Calculated properties

r2SCAN run on SiO2 (P42/n) finished: highest Γ-point phonon frequency without LO–TO splitting = 1153 cm⁻¹, intensity of the strongest IR band in the 770–1250 cm⁻¹ region relative to the total IR intensity at all frequencies = 25 %, band strength A of the most intense infrared absorption within 770–1250 cm⁻¹ = 659 km/mol per formula unit, total IR intensity per unit volume between 770 and 1250 cm⁻¹ = 60.81 km/mol per Å³, strongest IR peak position (770–1250 cm⁻¹) = 1028 cm⁻¹ [experiment: SiO2 (rutile (stishovite), P42/mnm): highest zone-centre phonon 967 cm⁻¹ (Raman scattering)]